Simulation summary

compound & symmetry & functional & remark & result & measured \\
\hline
Sr2OTe & P4/nmm & hybrid DFT (HSE06) & - & mean atomic volume 27.2 A^3/atom & - \\
palladium thallium arsenide Pd$_5$TlAs & P4/mmm & DFT (r2SCAN) & - & magnetic moment 0.00 Bohr magnetons per atom & - \\
Y2V2O7 & Fd-3m & r2SCAN+rVV10 & - & formation energy -3.31 eV per atom & - \\
sodium copper fluoride NaCu$_3$F$_7$ & C2/c & r2SCAN+U+rVV10 & - & magnetic moment 0.00 Bohr magnetons per atom & - \\
uzonite (As$_4$S$_5$) & - & HSE06+D3 & - & magnetic moment 0.00 Bohr magnetons per atom & - \\
intermetallic Au$_2$ZnGa$_2$(0001) slab & P6$_3$/mmc & DFT (r2SCAN) & - & work function Φ 4.00 eV & - \\
Ag8Se & Cmmm & the RPA on formation and cohesion (on r2SCAN's orbitals) & - & formation energy from exact exchange plus RPA correlation (EXX+RPA) 0.00 eV per atom; atomisation energy per atom within the random phase approximation (RPA) 2.70 eV per atom & - \\
sodium magnesium fluoride Na$_2$Mg$_3$F$_8$ & C2/m & DFT (r2SCAN) & - & mean atomic volume 12.4 A^3/atom & - \\
Zr2ZnIn3 & Cmmm & the RPA on formation and cohesion (on r2SCAN's orbitals) & from hcp Zr and fcc In & formation energy from exact exchange plus RPA correlation (EXX+RPA) -0.36 eV per atom & - \\
Magnéli phase V$_5$O$_9$ & P$\bar{1}$ & r2SCAN+U & - & formation energy -2.50 eV per atom & formation enthalpy -3393 kJ/mol (powder, 298.15 K, combustion calorimetry) \\
Co2SiO4 & Imma & hybrid DFT (HSE06) & - & maximum on-site magnetic moment 2.63 μB; spontaneous magnetization 0.00 T; min(E$_{non}$-FM) − E$_{FM}$ -23 meV per magnetic atom & Co2SiO4 (orthorhombic, Pnma): ordered moment 3.3 μB (for Co, 4.2 K) \\
iron rhodium germanide Fe$_2$Rh$_5$Ge & Pbam & DFT (r2SCAN) & - & shear elastic modulus 96 GPa; E 252 GPa & - \\